Calculated properties

Task: estimate the PBEsol result for HgTi<sub>2</sub>I<sub>2</sub>Br<sub>2</sub> (space group C2/m, No. 12).
Answer: shear sound speed (polycrystalline) 1.329 km/s and Debye temperature from elastic constants 142.8 K

Task: estimate the r²SCAN+D3(BJ)-ATM result for NaSbTi2O6 (space group C2/m).
Answer: directionally averaged hole effective mass (harmonic mean) 1.303 mₑ

Task: estimate the r²SCAN result for BaRhAsO6 (space group P312).
Answer: largest local magnetic moment (spin contribution) 0.970 μB

Q: What does GW (G0W0 from HSE06) give for AlB<sub>2</sub>N<sub>3</sub> (space group I-4m2, No. 119) (pressure: 6 GPa)?
A: The computed smallest direct gap is 5.623 eV.

Task: estimate the r²SCAN result for PbAg<sub>2</sub>Se<sub>2</sub>Te (space group Cmc2<sub>1</sub>, No. 36).
Answer: lowest optical phonon frequency at Γ (imaginary shown as negative) 16.43 1/cm

Q: What does r²SCAN+D3(BJ) give for SnGe<sub>2</sub>As<sub>3</sub> (space group Cm, No. 8)?
A: The heat of formation is -0.05 eV atom⁻¹.

Task: estimate the LDA result for the gallium tin antimonide GaSnSb (space group P-3m1, No. 164) (uniaxial strain ε = -1.5% along [1-100]).
Answer: density of states within about 0.2 eV of the Fermi energy 0.027 states/eV per atom, strain energy per atom 1.579 meV per atom and uniaxial tensile stress (negative in compression) -1.117 GPa

As measured, Ti2N (P42/mnm) has a formation enthalpy of -397.4 kJ/mol (handbook value quoted as experimental).
Task: estimate the MACE-MPA-0 (machine-learned potential) result for the titanium nitride Ti<sub>2</sub>N (space group Cmcm, No. 63).
Answer: heat of formation -1.30 eV atom⁻¹